{"formula": "Nb2Ti6N", "sg": "P-3m1, trigonal", "xc": "r2SCAN", "magnetization M [μB/atom]": 0.0}
{"formula": "EuCa2SiO5", "sg": "P4mm, tetragonal", "xc": "r2SCAN", "maximum local magnetic moment [Bohr magnetons]": 6.65, "saturation magnetization [T]": 0.76, "energetic preference for ferromagnetism over the lowest-lying alternative ordering [meV per magnetic atom]": 0.0}
{"formula": "double perovskite OsLa2LiO6", "xc": "r2SCAN", "spin polarisation of the current along its most favourable direction [%]": 0.0, "largest altermagnetic band splitting [eV]": 0.00, "mean altermagnetic spin-splitting energy ⟨ΔE⟩ [eV]": 0.000, "E(lowest non-altermagnetic order) − E(lowest altermagnetic order) [meV per magnetic atom]": -2.2}
{"formula": "ZrPdBaSe3", "sg": "Cmcm, orthorhombic", "xc": "optB86b-vdW", "volume [Å3/atom]": 24}
{"formula": "HfPdSe2", "sg": "P-3m1, trigonal", "xc": "HSEsol", "density [g cm⁻³]": 9.64, "signed distance to the hull of all other phases (positive above) [meV/atom]": 180}
{"formula": "TaBiO4", "sg": "I41/a, tetragonal", "xc": "r²SCANh", "computed minimum vertical gap between the valence and conduction bands [eV]": 4.72, "density [g cm⁻³]": 9.47, "signed distance to the hull of all other phases (positive above) [meV/atom]": 77, "experiment": "TaBiO4 (phase not stated): density 9.149 g/cm³ (from XRD lattice parameters); TaBiO4 (P-1): band gap 3.06 eV (powder, UV-vis diffuse reflectance)"}
{"formula": "CdK2O2", "sg": "Pbcn, orthorhombic", "xc": "an optimally tuned hybrid with spin-orbit coupling", "computed energy gap [eV]": 3.6}
{"formula": "CoNa2KO4", "sg": "I-42m, tetragonal", "xc": "r2SCAN", "magnetization M [μB/atom]": 0.0}
{"formula": "CuAgF8", "sg": "Imm2, orthorhombic", "xc": "PBE", "maximum local magnetic moment [Bohr magnetons]": 0.46, "saturation magnetization [T]": 0.00, "unsigned degree of spin polarisation at EF [%]": 0.0, "energetic preference for ferromagnetism over the lowest-lying alternative ordering [meV per magnetic atom]": -11}
{"formula": "Be2TaTiB2", "sg": "P63/mmc, hexagonal", "xc": "r2SCAN", "volume [Å3/atom]": 10}
{"formula": "CdBa2P2", "sg": "Ibam, orthorhombic", "xc": "PBE", "magnetization M [μB/atom]": 0.0}
{"formula": "Pt2FeLi", "sg": "I4/mmm, tetragonal", "xc": "r2SCAN", "density [g cm⁻³]": 13.95, "cohesive energy per atom [eV atom⁻¹]": 4.90, "DOS at the Fermi level [per eV per atom]": 0.301}
{"formula": "Bi2O2Se", "sg": "I4/mmm, tetragonal", "xc": "r²SCAN+D4", "formation energy [eV atom⁻¹]": -1.1, "experiment": "formation enthalpy -437.7 kJ/mol (298 K, temperature dependence of measured decomposition pressure)"}
{"formula": "AuSnF8", "sg": "C2/m", "xc": "PBE", "maximum local magnetic moment [Bohr magnetons]": 0.41, "saturation magnetization [T]": 0.00, "energetic preference for ferromagnetism over the lowest-lying alternative ordering [meV per magnetic atom]": -11}
{"formula": "PdSb2", "sg": "Pa-3", "xc": "r2SCAN", "formation energy [eV atom⁻¹]": -0.3}
{"formula": "RhTi3Te5", "sg": "R3m", "xc": "r²SCAN+rVV10", "density [g cm⁻³]": 6.85, "signed distance to the hull of all other phases (positive above) [meV/atom]": 126, "cohesive energy per atom [eV atom⁻¹]": 4.37, "DOS at the Fermi level [per eV per atom]": 0.51}
{"formula": "Rb9Te10", "sg": "P2/m, monoclinic", "xc": "r²SCAN+rVV10", "formation energy [eV atom⁻¹]": -0.9}
{"formula": "MoFe7O12", "sg": "C2/m, monoclinic", "xc": "r²SCAN+U", "volume [Å3/atom]": 11}
{"formula": "K3SeF", "sg": "Pm-3m, cubic", "xc": "HSE06, on r²SCAN's cells", "HSE06 bandgap pressure coefficient dE_g/dP [meV per GPa]": 170.8}
{"formula": "KCuFe2S4", "sg": "I-4m2", "xc": "r2SCAN", "magnetization M [μB/atom]": 0.0}
{"formula": "Y2Au", "sg": "Pnma", "xc": "r2SCAN", "volume [Å3/atom]": 26, "experiment": "volume 26.05 Å³/atom (293 K, diffraction)"}
{"formula": "CrSi2N4", "sg": "P63/mmc, hexagonal", "xc": "r2SCAN", "density [g cm⁻³]": 3.92, "signed distance to the hull of all other phases (positive above) [meV/atom]": 143, "cohesive energy per atom [eV atom⁻¹]": 5.53}
{"formula": "LiBeN", "sg": "Pmn21", "xc": "r²SCAN+rVV10", "density [g cm⁻³]": 2.05, "signed distance to the hull of all other phases (positive above) [meV/atom]": 5, "cohesive energy per atom [eV atom⁻¹]": 4.45}
{"formula": "monoclinic Tm2O3", "case": "gap: HSE06, wavelength: 589, thickness: 500", "xc": "PBE with independent particles and HSE06's gap, at 589 nm", "remark": "4f levels left out", "n at 589 nm (for ħω < direct Eg)": 2.00, "birefringence Δn at 589 nm for a photon energy below the direct gap": 0.039}
{"formula": "Cu2CsF7", "sg": "Pmc21, orthorhombic", "xc": "r2SCAN", "maximum local magnetic moment [Bohr magnetons]": 1.10, "saturation magnetization [T]": 0.00, "energetic preference for ferromagnetism over the lowest-lying alternative ordering [meV per magnetic atom]": -212}
{"formula": "Li3ZnAlS4", "sg": "Pna21", "xc": "r²SCANh", "computed energy gap [eV]": 4.8}
{"formula": "SnTlLiO4", "sg": "Imma, orthorhombic", "xc": "r2SCAN", "density [g cm⁻³]": 6.89, "signed distance to the hull of all other phases (positive above) [meV/atom]": 53, "cohesive energy per atom [eV atom⁻¹]": 4.12}
{"formula": "RaCeO3", "sg": "R-3c", "xc": "r2SCAN", "magnetization M [μB/atom]": 0.0}
{"formula": "RbAuTe", "sg": "Pmma", "xc": "PBE", "formation energy [eV atom⁻¹]": -0.7}
{"formula": "MnSrTeO6", "sg": "P312, trigonal", "xc": "r²SCAN+U", "formation energy [eV atom⁻¹]": -2.1}
{"formula": "Hg4NaF5", "sg": "P21/m, monoclinic", "xc": "PET-MAD, harmonic (on a structure that the potential relaxed and DFT didn't)", "lowest Γ-point optical phonon frequency from a machine-learned potential (negative if imaginary) [cm⁻¹]": -28, "highest zone-centre mode wavenumber from an ML force field neglecting LO/TO splitting [cm⁻¹]": 422, "lowest phonon frequency at cell-doubling wavevectors from a machine-learning potential (negative if imaginary) [cm⁻¹]": -28, "frequency of the most unstable phonon mode with a machine-learned interatomic potential (negative, or 0 if all modes are stable) [cm⁻¹]": -28, "phonon ω_max (MLIP) [cm⁻¹]": 422}
{"formula": "ScPtAs", "sg": "P63mc", "xc": "r2SCAN", "magnetization M [μB/atom]": 0.0}